Computed values

[DFT-r2SCAN] (101) tetragonal palladium sulfide surface: surface energy = 0.9 J m-2
[r2SCAN+rVV10] La3Ga3Al in Imm2: ⟨ε2^inter⟩ (λ = 800–2500 nm) = 30.4, average 700–1350 nm optical absorption per particle volume for a small spherical nanoparticle in water = 5.7 μm² per μm³, average 400–700 nm optical absorption per particle volume for a small spherical nanoparticle in water = 16.4 μm² per μm³
[optB86b-vdW] LiSb4Te7 in P-3m1: average volume per atom = 31 Å³/atom
[DFT-r2SCAN] Ga2Pd6La3 in Im-3m: average volume per atom = 20 Å³/atom
[DFT-r2SCAN] L12 ScIr3 in Pm-3m: RMS Fermi velocity vF,rms = 4.49 10⁵ m/s, ħω_p,a = 6.28 eV, b-axis plasma energy ħω_p = 6.28 eV, Drude plasma frequency for E ∥ c = 6.28 eV
[DFT-HSE06] PtGeSe in Pca2_1: calculated Eg^dir = 1.54 eV, calculated fundamental gap including spin–orbit effects = 0.91 eV
[DFT-r2SCAN] CrB-type GaSc: RMS Fermi velocity vF,rms = 3.85 10⁵ m/s, ħω_p,a = 3.65 eV, b-axis plasma energy ħω_p = 2.92 eV, Drude plasma frequency for E ∥ c = 3.90 eV
[Boltzmann equation in r2SCAN] zinc-blende GaAs in F-43m, temperature: 600: Tr(κL)/3 at 600 K from DFT (r2SCAN) and the Boltzmann transport equation = 19.43 W/m·K, lattice contribution to the thermal conductivity along the least conducting axis at 600 K, calculated by solving the BTE with the r²SCAN functional = 19.43 W/m·K, κL,max/κL,min at 600 K (r2SCAN, BTE) = 1.00, r2SCAN BTE mode-averaged phonon linewidth normalized by frequency at 600 K = 1.15 %
[Boltzmann equation in r2SCAN, with Ga's mass set to 26] Ga2MgSiN4 in Pmn2_1, temperature: 300, grain: 20, mass of: Ga, mass: 26.0: orientationally averaged lattice thermal conductivity κ_lat with boundary scattering in 20 nm grains and the mass of one element changed (r²SCAN-BTE, T = 300 K) = 14.40 W/m·K
[r2SCAN+rVV10] (112) In4SbSe3 surface in I4/mmm: E_vac − EF = 4.2 eV
[r2SCAN+rVV10, from the Fermi surface] Ag2TeS2 in C2/m: ⟨ωp⟩ = 2.63 eV
[strained cells' stresses (r2SCAN+rVV10)] Ga2AgAsSe2 in I-4m2: P-wave modulus M as provided to AMSET = 95 GPa
[DFT-HSE06] alpha-lanthanum metaborate: calculated electronic band gap = 7.3 eV
[DFT-r2SCAN] YSr5O6 in C2/m: G-modulus = 65 GPa, tensile modulus = 160 GPa
[r2SCAN+rVV10] ZrCu2Cs2S4 in C222: ρ_calc = 4.45 g/cm³, energy above the convex hull of competing phases = 44 meV atom⁻¹, cohesion energy = 4.39 eV per atom
[DFT-r2SCAN] WTaKO6 in Ima2: calculated electronic band gap = 3.7 eV
[DFT-r2SCAN] Al5FeTc4 in Pmmm: maximum atomic magnetic moment μ_max = 2.57 Bohr magnetons, Js = 0.00 T, unsigned degree of spin polarisation at EF = 0.00 %, E(lowest non-FM order) − E(FM) = -108 meV per magnetic atom
[DFT-r2SCAN] Sn6Co3V3Y in P6mm (remark: the magnetic order is undecided): net spin moment = 0.0 μB/atom
[DFT-HSE06] PaCsO3 in Pm-3m: calculated Eg^dir = 4.93 eV
[a fit to the RPA's screening (on r2SCAN's bands)] Ba2S3 in P2_1/c: inverse screening length = 1.21 Å⁻¹
[r2SCAN+U] SrNi4O8 in R-3m: maximum zone-center phonon frequency without the nonanalytic correction = 653 1/cm, fraction of the total IR intensity in the strongest line = 51 %, IIR of the most intense line = 3668 km/mol per formula unit, total IR intensity per unit volume = 43.02 km/mol per Å³, frequency of the most intense IR-active mode = 535 1/cm
[Boltzmann equation in r2SCAN, with Si's mass set to 72.6] ZnCu2SiSe3S in Cm, temperature: 300, mass of: Si, mass: 72.6: r2SCAN Boltzmann-transport lattice thermal conductivity κ_lat at 300 K, averaged over x, y and z, with the mass of one element artificially changed = 5.67 W/m·K, largest principal value of the r2SCAN BTE lattice thermal conductivity tensor at 300 K with the mass of one element artificially altered = 5.78 W/m·K, smallest principal component of the lattice thermal conductivity tensor at 300 K from the Boltzmann transport equation with r²SCAN and a modified mass for one element = 5.58 W/m·K, ratio of maximum to minimum directional lattice thermal conductivity at 300 K from the Boltzmann transport equation with r2SCAN and an altered atomic mass for one element = 1.04, mean phonon thermal conductivity of the isotopically pure crystal at 300 K from the Boltzmann transport equation in r2SCAN, with the mass of one element altered = 5.72 W/m·K, mean phonon Γ/ω at 300 K (r2SCAN BTE, atomic mass of one species altered) = 2.45 %
[DFT-r2SCAN] W2Ho2C3 in C2/m: average volume per atom = 15 Å³/atom
[DFT-r2SCAN] Gd3Pd4 in R-3, (14-50) surface: E_vac − EF = 3.4 eV
[Boltzmann equation in r2SCAN] BeZnGe2As4 in I-4: κL,max/κL,min at 300 K (r2SCAN, BTE) = 1.13, lattice contribution to the thermal conductivity along the least conducting axis at 300 K, calculated by solving the BTE with the r²SCAN functional = 26.01 W/m·K, average frequency-normalised phonon broadening at 300 K at the r2SCAN level = 0.4 %, Tr(κL)/3 at 300 K from DFT (r2SCAN) and the Boltzmann transport equation = 28.27 W/m·K
[DFT-r2SCAN] Zn5Co3 in Cmmm: average volume per atom = 12 Å³/atom
[DFT-r2SCAN] hexagonal lanthanum oxysulfide: high-frequency dielectric constant = 4.87, lowest optical phonon frequency ω_opt(Γ) = 104 1/cm, highest zone-centre vibrational frequency including the LO shift = 522 1/cm [experiment: electronic permittivity = 4.67]
[DFT-r2SCAN] Ti2Ga2O7 in P2_1/c: ρ_calc = 4.18 g/cm³, energy above the convex hull of competing phases = 97 meV atom⁻¹, cohesion energy = 5.84 eV per atom
[an optimally tuned hybrid with spin-orbit coupling] Zr2TiO6 in P42/mnm: calculated electronic band gap = 4.6 eV
[DFT-r2SCAN] Dy5Se7 in C2/m: average volume per atom = 26 Å³/atom
[Boltzmann equation in r2SCAN+rVV10] ordered MgTe0.8S0.2 in I-4, temperature: 300: Tr(κL)/3 at 300 K from DFT (r2SCAN) and the Boltzmann transport equation = 7.76 W/m·K, lattice contribution to the thermal conductivity along the least conducting axis at 300 K, calculated by solving the BTE with the r²SCAN functional = 7.03 W/m·K, κL,max/κL,min at 300 K (r2SCAN, BTE) = 1.16, r2SCAN BTE mode-averaged phonon linewidth normalized by frequency at 300 K = 0.90 %, proportion of κL due to wave-like phonon tunnelling at 300 K (Boltzmann equation, r2SCAN) = 1.00 %
[r2SCAN+rVV10] GaAuZnS3 in Cm: average volume per atom = 20 Å³/atom